Computed values

[DFT (PBEsol)] InAu2Sb (P4/mmm), +1% uniaxial strain along [100] (remark: doubtful: the k-mesh, or the interpolation on it, may be too coarse): energy difference ΔE with respect to the unstrained lattice = 0.313 meV per atom, uniaxial stress (tension positive) = 0.257 GPa
[DFT (LDA)] titanium vanadium molybdenum oxide (TiV2MoO6) (R3, #146) (remark: doubtful: it includes the strain energy of another functional's geometry): E_form = -2.63 eV/atom
[DFT (PBEsol)] ordered BaMg0.75Zn0.25 (P4/mmm, #123), +2.4% biaxial strain in the (001) plane, other dimensions held: calculated electronic band gap = 0.00 eV
[hybrid DFT (HSE06)] In4Al3N2As5 (R3m, #160): calculated electronic band gap = 0.00 eV
[vdW-DF-cx] Cd4Se3Te (Cm): V/N = 29.7 Å³ per atom
[r²SCAN+rVV10] GeSc4STe6 (P-3m1, #164): V/N = 27.9 Å³ per atom
[hybrid DFT (HSE06)] MnV2S2Se2 (C2/m), spins parallel: maximum atom-resolved spin moment = 4.018 μB
[HSE06+D3] BiOF (R-3m, #166), +4.5% shear strain between [1-100] and [0001]: average electron effective mass = 0.53 m_e
[DFT (r2SCAN)] Li2CdSiS2Se2 (Cc, #9): absorption edge at α = 10 μm⁻¹ = 3.579 eV, reflectance at 589 nm = 17.18 %, real part of the complex refractive index at 589 nm = 2.416, k at 589 nm = 0.000, real part of the complex refractive index at 193 nm = 2.334, k at 193 nm = 1.216
[DFT (LDA)] WSe2 (P-6m2), at 0.5 GPa: hole conductivity effective mass (directional harmonic mean) = 0.854 m_e [experiment: WSe2 (2H (Bernal-stacked) bilayer, P63/mmc): hole mass 0.38 m_e (few layers, 2 layers, scanning SET compressibility)]
[PET-OMAD-S (machine-learned potential)] lanthanum ruthenium silicide (La3RuSi) (Pm-3m, #221): Voigt–Reuss–Hill shear modulus = 12.03 GPa, polycrystalline Young's modulus (Hill) = 33.57 GPa, stiffness matrix element C11 = 88.81 GPa, stiffness matrix element C12 = 35.42 GPa, stiffness matrix element C44 = 6.59 GPa, ν_H = 0.395
[DFT (PBEsol)] Co-Cu-Al compound Co2CuAl (P4/mmm, #123): density of states within about 0.2 eV of the Fermi energy = 1.161 states/eV per atom, average Fermi velocity = 2.054 10⁵ m/s, spin polarization around the Fermi energy = -71.73 %, Voigt–Reuss–Hill shear modulus = 75.46 GPa, polycrystalline Young's modulus (Hill) = 199.8 GPa, stiffness matrix element C11 = 257.2 GPa